* rock-salt ScP: PBEsol volume 18 Å³/atom; vs observed: volume 18.74 Å³/atom (diffraction)
* intermetallic PtCu2 (P-3m1): AM05 volume 13 Å³/atom
* SbAs (R3m), +3% shear strain between [11-20] and [0001]: r²SCAN mean distance to the nearest neighbour 2.723 Å, shortest distance from As to its first shell of neighbours 2.723 Å, longest distance from As to its first shell of neighbours 2.735 Å
* cubic ZrOS: PBE density 4.882 g/cm³, mean distance to the nearest neighbour 2.260 Å, lattice constant a 5.744 Å, mean distance from the Zr site to its 3 nearest neighbours 2.096 Å; vs observed: density 4.87 g/cm³ (cubic), a = 5.701 Å (single crystal, 295 K, single-crystal X-ray diffraction)
* SnWO5 (Cc), at 6 GPa: HSE06@PBE computed band gap 3.4 eV
* bismuth gallium oxide (BiGaO3) (Pm-3m): optB88-vdW shear modulus (Hill average) 93.97 GPa, Young's modulus (Hill average) 238.5 GPa, elastic constant C11 289.9 GPa, elastic constant C12 113.0 GPa, elastic constant C44 97.82 GPa
* B5 Ga1 N4 P2 (Amm2): GFN1-xTB (tight binding) lowest optical phonon at the zone centre (negative if imaginary) -247.5 cm⁻¹
* indium gallium aluminum antimonide (InGaAlSb3) (P3m1), +0.5% biaxial strain in the (0001) plane: PBEsol volume 32 Å³/atom
* TiSiO4 (Pmn21): MACE-MPA-0 (machine-learned potential) shear modulus (Hill average) 144.1 GPa, Young's modulus (Hill average) 359.4 GPa
* vanadium oxide (VO) (Cmcm): PBEsol density 6.537 g/cm³, mean distance to the nearest neighbour 2.073 Å, lattice constant a 2.650 Å, lattice constant b 4.577 Å, lattice constant c 5.609 Å, mean distance from the O site to its 6 nearest neighbours 2.074 Å; vs observed: VO (rock-salt, Fm-3m): density 5.55 g/cm³ (298 K, highly defective lattice with vacancies, pyknometry)
* lanthanum scandium aluminum oxide (La2ScAlO6) (P4/mmm): HSE06 computed band gap 4.3 eV
* Ge2 N8 Si3 Sn1 (C2/m), +1.2% uniaxial strain along [100]: PBEsol lowest optical phonon at the zone centre (negative if imaginary) 114.9 cm⁻¹